DFT results

## HfTiN2 in Pmmn, (001) surface, 5.3 Å film
r2SCAN+D3(BJ)-ATM results
calculated band gap: 0.00 eV

## MgZnO2 in Cm
HSE06@PBE results
calculated band gap: 3.72 eV
expt.: Mg0.5Zn0.5O (alloy): band gap 4.5 eV (film)

## Mg2Cu3Si in P63/mmc, (10-10) surface, 8.6 Å film
r²SCAN results
calculated band gap: 0.00 eV

## orthorhombic ordered K0.5Na0.5TaO3 in Pmm2
PBE results
calculated band gap: 2.14 eV

## orthorhombic TiSi (titanium silicide) in Cmmm
SCAN results
calculated band gap: 0.00 eV
expt.: TiSi (Pnma): band gap 0 eV (metallic, no gap)

## monoclinic AlNbAs2Br2 in Pm
HSE06@PBE results
calculated band gap: 0.74 eV

## orthorhombic Na2Te (sodium telluride) in Pnma
PBE0@PBE results
calculated band gap: 2.98 eV

## CdZn2Se3 in P63mc, (10-10) surface, 10.6 Å film
HSE06@PBE results
calculated band gap: 2.25 eV

## Cu-Au-Sn compound CuAuSn, (001)-cut slab, about 13 Å thick ({001} on the underlying tetragonal axes), with Sb for the outermost Sn
PW91 results
calculated band gap: 0.00 eV

## rhombohedral B4N3P in R-3m, 2D sheet, 1 layer
HSE06@PBE results
calculated band gap: 4.39 eV

## HfZrSi2 in Pmc21, (010) surface, 15.7 Å film
PBEsol results
calculated band gap: 0.00 eV

## Sb2S3 in R-3m
revPBE results
calculated band gap: 0.24 eV
expt.: Sb2S3 (Pnma): band gap 1.63 eV (300 K, direct)

## orthorhombic Ti-Ta-Al compound TiTaAl4(010) surface in Amm2, 7.9 Å film
PBEsol results
calculated band gap: 0.00 eV

## MgSn3O4 in P21/m
PBEsol results
calculated band gap: 0.42 eV

## orthorhombic CdAs (cadmium arsenide) in Pbca, (001)-oriented surface, 8.2 Å film
r²SCAN results
calculated band gap: 0.93 eV

## trigonal CaMg2Sb2 (calcium magnesium antimonide) in P-3m1, (0001)-oriented surface, 14.9 Å film
PBE results
calculated band gap: 1.26 eV

## TiNbO4 in I-4m2, (100) surface, 5.9 Å film
r²SCAN results
calculated band gap: 0.00 eV

## monoclinic ordered CoAs0.5Sb0.5(010) surface in Cm, 16.4 Å film
LDA results
calculated band gap: 0.00 eV

## trigonal ordered In0.5Ga0.5Se in P3m1, 2D sheet, 3 layers
vdW-DF-C09 results
calculated band gap: 0.82 eV

## CrTiHfN3 in Imm2
HSE03 results
calculated band gap: 0.00 eV

## monoclinic Fe-Ni compound Fe5Ni2(100) surface in C2/m, 12.2 Å film
PBE results
calculated band gap: 0.00 eV

## rhombohedral ordered InSe0.5S0.5 in R3m, 2D sheet, 4 layers
HSE06@PBE results
calculated band gap: 1.28 eV

## orthorhombic GeSi2(010) surface in Imma, 11.7 Å film, hydrogen-capped
GLLB-SC results
calculated band gap: 1.41 eV

## rhombohedral ScInAl2O6 (scandium indium aluminum oxide) in R3
PBEsol results
calculated band gap: 3.43 eV

## M'-YTaO4
HSE06@PBE results
calculated band gap: 5.94 eV
expt.: optical gap 5.1 eV (at an unstated temperature, from absorption and luminescence, on a powder)

## Cs2TeCl6 in Fm-3m, (111) surface, 17.4 Å film
HSE06@PBE results
calculated band gap: 3.25 eV
expt.: bulk Cs2TeCl6 (Fm-3m): optical gap 3.15 eV (powder, 300 K, UV-vis absorption)

## wurtzite BeTe(11-20) surface, 12.0 Å film
PBEsol results
calculated band gap: 2.20 eV
expt.: bulk BeTe (zincblende, F-43m): band gap 2.7 eV

## trigonal ordered GaTe0.5Se0.5 in P-3m1, 2D sheet, 1 layer
PBE+D3(BJ) results
calculated band gap: 1.23 eV
expt.: GaTe0.5Se0.5 (alloy, monoclinic, C2/m): band gap 1.8 eV (nanostructure, photoluminescence)

## rhombohedral ZnSiN2(11-20) surface in R3m, 7.6 Å film
PBE results
calculated band gap: 1.24 eV

## monoclinic ordered Hf0.5Ti0.5SSe in P2/m
rVV10 results
remark: doubtful: the gap is so narrow that the bands may be crossed or inverted
calculated band gap: 0.02 eV

## monoclinic ordered AlP0.5As0.25Sb0.25(010) surface in Cm, 8.1 Å film
HSE06@PBE results
calculated band gap: 1.77 eV

## hexagonal CuH (copper hydride) in P6_3mc, (10-10)-oriented surface, 4.9 Å film
PBEsol results
calculated band gap: 0.00 eV